Calculated properties

crystal	symmetry	case	theory	remark	result	lab value
wurtzite cadmium selenide	P6_3mc, no. 186	under biaxial strain of +1% in the (10-10) plane	DFT-HSE06	-	lowest zone-centre optic mode frequency (negative when imaginary) 37.56 cm⁻¹	-
SnSi13	R3m	-	DFT-PBEsol	without LO-TO splitting	highest-frequency Γ mode without LO–TO splitting 497 cm⁻¹	-
tetragonal Cu3AsS4	-	under uniaxial strain of +3% in the [100] direction	HSE03	-	V/N 18.6 Å3/atom	unstrained Cu3AsS4 (Pmn21): volume 18.46 Å³/atom (diffraction)
KTl3Br4	Pm-3m, no. 221	-	PET-OMAD-S (machine-learned potential)	-	arithmetic mean of the Voigt and Reuss shear moduli 7.20 GPa; Hill Young's modulus E_H 19.33 GPa; highest zone-center phonon frequency of the computed cell 113.1 cm⁻¹; mixing enthalpy with respect to Fm-3m KBr and Fm-3m TlBr -3.486 meV atom⁻¹; Voigt-Reuss-Hill Poisson ratio ν_VRH 0.342	-
HfZrMoN3	P-6m2, no. 187	-	PET-MAD-S 1.6 (machine-learned potential)	-	arithmetic mean of the Voigt and Reuss shear moduli 151.9 GPa; Hill Young's modulus E_H 377.7 GPa; elastic modulus C11 455.1 GPa; elastic modulus C12 157.4 GPa; elastic modulus C13 123.6 GPa; elastic modulus C33 489.5 GPa	-
L12 ZrPt3	Pm-3m, no. 221	under biaxial strain of -1.5% in the (001) plane	MS-B86bl	-	V/N 15.8 Å3/atom	unstrained ZrPt3 (Pm-3m): volume 15.88 Å³/atom (diffraction)
copper aluminum diselenide	Pm, no. 6	under an applied pressure of 0.5 GPa	rVV10	without LO-TO splitting	highest-frequency Γ mode without LO–TO splitting 354 cm⁻¹	-
Sr3AsFBr2	P4/mmm, no. 123	-	DFT-PBEsol	without LO-TO splitting	highest-frequency Γ mode without LO–TO splitting 195 cm⁻¹	-
TaZr3CN3	Pmm2, no. 25	-	HSE03	-	calculated bandgap energy 0.00 eV	-
LaAg4In	F-43m, no. 216	-	DFT-PBEsol	-	lowest zone-centre optic mode frequency (negative when imaginary) 48.15 cm⁻¹	-
ZrVB4	P6/mmm, no. 191	(1,1) superlattice	DFT-HSE06	-	calculated bandgap energy 0.00 eV	-
ZrV2S4Se2	P-3m1, no. 164	under biaxial strain of -2.25% in the (0001) plane	r2SCAN+rVV10	-	calculated bandgap energy 0.00 eV	-
Mg6ZnO7	I4/mmm	-	DFT-r2SCAN	-	calculated lowest direct bandgap 4.582 eV	-
Mo6ZnSi	Pm-3, no. 200	-	HSE03	-	density of states within about 0.2 eV of the Fermi energy 0.367 states/eV per atom	-
Nb2TiSnS8	P-1, no. 2	-	vdW-DF	doubtful: the cell and its end members may not have kept one structure	mixing enthalpy with respect to C2/m NbSnS4 and C2/m NbTiS4 25.26 meV atom⁻¹	-
MnCuGa	P6_3/mmc, no. 194	under biaxial strain of +2.4% in the (11-20) plane	DFT-PBEsol	-	lowest zone-centre optic mode frequency (negative when imaginary) 65.23 cm⁻¹	-